Computed values

compound  symmetry  system  theory  remark  ε$_{s}$  experiment
KLuPo$_{2}$  #194  -  PBEsol  -  15.5  -
CaInICl$_{2}$  #36  -  PBEsol  -  14.6  -
NaClF$_{2}$  #166  -  r2SCAN  -  7.2  -
Rb$_{2}$MgCdF$_{6}$  #225  +2.25% isotropic strain within the (001) plane  PBEsol  -  9.3  -
CaCu$_{2}$SiS$_{4}$  #121  -  r2SCAN  -  9.9  -
In2Si2S3O3  P1  -  PBEsol  -  12.3  -
CdZn$_{2}$Te$_{3}$  #9  -1.5% isotropic strain within the (001) plane  r2SCAN  -  10.5  -
CsKPdCl$_{4}$  #47  -3% isotropic strain within the (001) plane  PBEsol  -  5.0  -
Sr6Bi3IBr2  C2/m  -  PBEsol  doubtful  17.1  -
Cs2PdS2  Immm  -  r2SCAN  -  9.2  -
cubic KTaO$_{3}$  -  -  PBEsol  doubtful: two programs disagree under PBEsol  222.9  static permittivity = 4000 (cubic perovskite, ceramic, 10 K, LCR meter dielectric spectroscopy)
CsRbOsO2F4  Cm  -  r2SCAN  -  8.0  -
ordered Hf$_{0.5}$Zr$_{0.5}$O$_{2}$  #31  +3% strain applied along the [100] axis  r2SCAN  -  28.7  Hf0.5Zr0.5O2 (alloy): static permittivity = 61 (10 nm film, 1 kHz, zero bias, oxygen-deficient (0.1 s ozone dose), mixed orthorhombic/tetragonal, small-signal capacitance)
InGaAlBAs$_{3}$N  #1  -  r2SCAN  doubtful  16.1  -
LaSbO$_{4}$  #15  -  r2SCAN  -  14.3  -
In$_{2}$Al$_{4}$P$_{3}$As$_{3}$  #156  in the Ga$_{2}$Al$_{4}$P$_{3}$As$_{3}$ lattice  PBEsol  -  11.3  -